Calculated properties

Task: estimate the DFT-HSE06 result for NiBi2TiS6 (R3) (remark: not the ground state).
Answer: calculated largest spacing between adjacent energy levels near the Fermi level 1.330 eV, calculated energy gap between occupied and unoccupied states 1.330 eV and largest on-site spin moment 1.512 μ_B

Task: estimate the DFT (LDA) result for trigonal Cd3S2Se (P3m1, trigonal).
Answer: calculated largest spacing between adjacent energy levels near the Fermi level 0.387 eV and calculated energy gap between occupied and unoccupied states 0.387 eV

Q: What does PBE+D3 give for a neutral fluorine-site vacancy in cubic perovskite potassium magnesium fluoride (40-atom cell)?
A: The calculated largest spacing between adjacent energy levels near the Fermi level is 5.640 eV and the calculated energy gap between occupied and unoccupied states is 0.000 eV.

Q: What does DFT-PBE give for nitrogen incorporated on the oxygen sublattice in α-quartz germanium dioxide (5.56% N)?
A: The calculated largest spacing between adjacent energy levels near the Fermi level is 1.402 eV and the calculated energy gap between occupied and unoccupied states is 1.290 eV.
As measured, undoped GeO2 (hexagonal, quartz type, P3121) has a band gap of 6.6 eV.

Task: estimate the DFT (LDA) result for tin incorporated on the gallium sublattice (site 2 of 2) in monoclinic AlGaInAs3 (Cm, monoclinic) (1 in 6).
Answer: calculated largest spacing between adjacent energy levels near the Fermi level 0.382 eV and calculated energy gap between occupied and unoccupied states 0.000 eV

Task: estimate the PBE0 result for a neutral oxygen-site vacancy (site 1 of 2) in orthorhombic indium oxide (Pbcn, orthorhombic) (40-atom cell).
Answer: calculated largest spacing between adjacent energy levels near the Fermi level 2.331 eV and calculated energy gap between occupied and unoccupied states 2.331 eV
Experiment gives undoped In2O3 (Ia-3) a band gap of 2.8 eV (indirect).

Q: What does HSE06@PBE give for Se substituting for F in L-SbOF (Pnma) (1 in 8)?
A: The calculated largest spacing between adjacent energy levels near the Fermi level is 2.521 eV, the calculated energy gap between occupied and unoccupied states is 0.996 eV, the M_tot per cell is 1 μ_B and the largest on-site spin moment is 0.275 μ_B.

Q: What does HSEsol give for a neutral indium-site vacancy in rhombohedral AlGa2InO6 (R3, rhombohedral) (40-atom cell)?
A: The calculated largest spacing between adjacent energy levels near the Fermi level is 3.228 eV, the calculated energy gap between occupied and unoccupied states is 0.732 eV, the M_tot per cell is 3 μ_B and the largest on-site spin moment is 0.587 μ_B.

Q: What does mBJ give for GeSi3 (Pmma)?
A: The calculated largest spacing between adjacent energy levels near the Fermi level is 1.119 eV and the calculated energy gap between occupied and unoccupied states is 1.119 eV.

Task: estimate the DFT-HSE06 result for a neutral zirconium-site vacancy (site 1 of 2) in tetragonal Zr2GeSiO8 (I-4, tetragonal) (24-atom cell).
Answer: calculated largest spacing between adjacent energy levels near the Fermi level 2.319 eV, calculated energy gap between occupied and unoccupied states 0.555 eV, M_tot per cell 4 μ_B and largest on-site spin moment 0.650 μ_B

Q: What does HSEsol give for a neutral lead-site vacancy (next to 3 Br and 3 I) in trigonal SnPb2Br2I4 (P3m1, trigonal) (36-atom cell)?
A: The calculated largest spacing between adjacent energy levels near the Fermi level is 2.410 eV, the calculated energy gap between occupied and unoccupied states is 0.000 eV, the M_tot per cell is 1.984 μ_B and the largest on-site spin moment is 0.217 μ_B.

Q: What does HSE06@PBE give for tetragonal germanium monoxide (P4/nmm, tetragonal)?
A: The calculated largest spacing between adjacent energy levels near the Fermi level is 1.516 eV and the calculated energy gap between occupied and unoccupied states is 1.516 eV.

Task: estimate the rev-vdW-DF2 result for neutral antisite magnesium on the tin sublattice (site 2 of 2) in tetragonal Sn3MgO4 (I4mm, tetragonal) (32-atom cell).
Answer: calculated largest spacing between adjacent energy levels near the Fermi level 1.576 eV and calculated energy gap between occupied and unoccupied states 1.576 eV

Q: What does DFT-PBEsol give for a nanosheet of GaAlTe2?
A: The calculated largest spacing between adjacent energy levels near the Fermi level is 1.358 eV and the calculated energy gap between occupied and unoccupied states is 1.358 eV.

Task: estimate the PBE+D3 result for Ge substituting for In (site 2 of 3) in a sheet of In5GaS6 (1 in 15) (remark: doubtful: the moment doesn't fit the electron count, so bands are partly filled on this k-mesh).
Answer: calculated largest spacing between adjacent energy levels near the Fermi level 1.677 eV and calculated energy gap between occupied and unoccupied states 0.000 eV

Q: What does DFT-PBEsol give for gallium incorporated on the scandium sublattice in orthorhombic perovskite scandium aluminate (1 in 8)?
A: The calculated largest spacing between adjacent energy levels near the Fermi level is 4.171 eV and the calculated energy gap between occupied and unoccupied states is 4.171 eV.

Task: estimate the DFT-HSE06 result for K substituting for Ba in BaTe2O6 (P21/m) (1 in 4).
Answer: calculated largest spacing between adjacent energy levels near the Fermi level 1.716 eV, calculated energy gap between occupied and unoccupied states 1.287 eV, M_tot per cell 1 μ_B and largest on-site spin moment 0.153 μ_B

Q: What does DFT-HSE06 give for trigonal W4SSe7 (P3m1, trigonal)?
A: The calculated largest spacing between adjacent energy levels near the Fermi level is 1.261 eV and the calculated energy gap between occupied and unoccupied states is 1.261 eV.

Q: What does HSE06@PBE give for barium incorporated on the cesium sublattice in orthorhombic cesium triiodide (Pnma, orthorhombic) (25% Ba)?
A: The calculated largest spacing between adjacent energy levels near the Fermi level is 2.069 eV, the calculated energy gap between occupied and unoccupied states is 1.300 eV, the M_tot per cell is 1 μ_B and the largest on-site spin moment is 0.261 μ_B.
In the lab, undoped CsI3 (Pnma) shows a band gap of 1.79 eV (single crystal).

Task: estimate the PW91 result for monoclinic AlNbO4 (C2/m).
Answer: calculated largest spacing between adjacent energy levels near the Fermi level 3.481 eV and calculated energy gap between occupied and unoccupied states 3.481 eV

Task: estimate the r2SCAN+D3(BJ) result for sulfur incorporated on the selenium sublattice in β-indium monoselenide (P6_3/mmc, hexagonal) (1 in 16).
Answer: calculated largest spacing between adjacent energy levels near the Fermi level 0.891 eV and calculated energy gap between occupied and unoccupied states 0.891 eV
When undoped InSe (P63/mmc) is measured, the band gap is 1.28 eV.

Q: What does HSE03 give for a neutral Al vacancy in Mg2GaAl3O8 (R-3m) (28-atom cell)?
A: The calculated largest spacing between adjacent energy levels near the Fermi level is 3.750 eV, the calculated energy gap between occupied and unoccupied states is 0.000 eV, the M_tot per cell is 3 μ_B and the largest on-site spin moment is 0.469 μ_B.

Task: estimate the HSEsol result for tetragonal CSiO4 (I4_1md, tetragonal).
Answer: calculated largest spacing between adjacent energy levels near the Fermi level 6.983 eV and calculated energy gap between occupied and unoccupied states 6.983 eV

Q: What does rSCAN give for phosphorus incorporated on the arsenic sublattice (site 1 of 4) in orthorhombic Al5GaAs6 (Pmm2, orthorhombic) (1 in 12)?
A: The calculated largest spacing between adjacent energy levels near the Fermi level is 1.744 eV and the calculated energy gap between occupied and unoccupied states is 1.744 eV.

Task: estimate the DFT-PBE result for gallium incorporated on the germanium sublattice in ilmenite-type zinc metagermanate (R-3, rhombohedral) (25% Ga).
Answer: calculated largest spacing between adjacent energy levels near the Fermi level 2.038 eV and calculated energy gap between occupied and unoccupied states 0.000 eV

Q: What does DFT-PBE give for tetragonal potassium tetrabromopalladate(II) (P4/mmm, tetragonal)?
A: The calculated largest spacing between adjacent energy levels near the Fermi level is 1.579 eV and the calculated energy gap between occupied and unoccupied states is 1.074 eV.
In experiments on it, the optical gap is 1.82 eV (single crystal, 8 K, optical absorption).

Task: estimate the DFT-PBE result for neutral antisite hafnium on the tin sublattice (site 2 of 2) in monoclinic Sn3HfO8 (P2/m, monoclinic) (24-atom cell).
Answer: calculated largest spacing between adjacent energy levels near the Fermi level 1.888 eV and calculated energy gap between occupied and unoccupied states 1.888 eV

Task: estimate the PBE0+D3(BJ) result for neutral antisite tin on the germanium sublattice in orthorhombic SnGeO4 (Cmmm, orthorhombic) (24-atom cell).
Answer: calculated largest spacing between adjacent energy levels near the Fermi level 3.942 eV and calculated energy gap between occupied and unoccupied states 3.942 eV

Q: What does HSEsol give for trigonal ZnMgO2 (P3m1, trigonal)?
A: The calculated largest spacing between adjacent energy levels near the Fermi level is 3.204 eV and the calculated energy gap between occupied and unoccupied states is 3.204 eV.
In experiments on ZnMgO2 (alloy, P63mc), the band gap is 4.5 eV (film).

Q: What does r2SCAN+D3(BJ)-ATM+SOC give for W2S3Se (P3m1)?
A: The calculated largest spacing between adjacent energy levels near the Fermi level is 0.861 eV and the calculated energy gap between occupied and unoccupied states is 0.861 eV.

Task: estimate the HSEsol result for geikielite (MgTiO3) (R-3).
Answer: calculated largest spacing between adjacent energy levels near the Fermi level 5.205 eV and calculated energy gap between occupied and unoccupied states 5.205 eV
In the lab, it shows a band gap of 3.7 eV (geikielite).

Task: estimate the optB86b-vdW result for sodium incorporated on the lithium sublattice in orthorhombic LiC (Immm, orthorhombic) (1 in 16).
Answer: calculated largest spacing between adjacent energy levels near the Fermi level 3.445 eV and calculated energy gap between occupied and unoccupied states 3.445 eV